Calculated properties

compound; space group; system; functional; remark; result; observed
ZrWO₂; P6̄; -; revTPSS; -; density of electronic states g(E) within roughly 0.4 eV on either side of the Fermi level 0.573 states/eV per atom; -
WMoN₃F₃; Cm; -1.2% (100) biaxial strain; DFT (PBEsol); -; V/N 15.0 Å³ per atom; -
LiBiCr₄O₈; Imm2; -; PW91; -; net spin moment 0.00 Bohr magnetons per atom; -
B2 CuZr; -; +3% (111) biaxial strain; DFT (PBEsol); -; net spin moment 0.00 Bohr magnetons per atom; -
Ta2Co21B6; Fm-3m; -; rVV10; -; net spin moment 0.63 Bohr magnetons per atom; -
silicon diselenide; P2₁/c; -; PET-OMat-S (machine-learned potential); doubtful: it includes the strain energy of another functional's geometry; formation enthalpy -0.41 eV/atom; SiSe2 (Ibam): formation enthalpy -180 kJ/mol (298 K, thermochemical tables)
hexagonal-diamond germanium; -; +3% [11̄00]/[0001] shear strain; GFN1-xTB (tight binding); -; minimum optical phonon frequency ω_min at the Γ point (imaginary modes negative) 49.16 1/cm; -
Ta₄VN₅; P6̄m2; +1.6% (0001) biaxial strain; DFT (PBE); -; density of electronic states g(E) within roughly 0.2 eV on either side of the Fermi level 0.078 states/eV per atom; -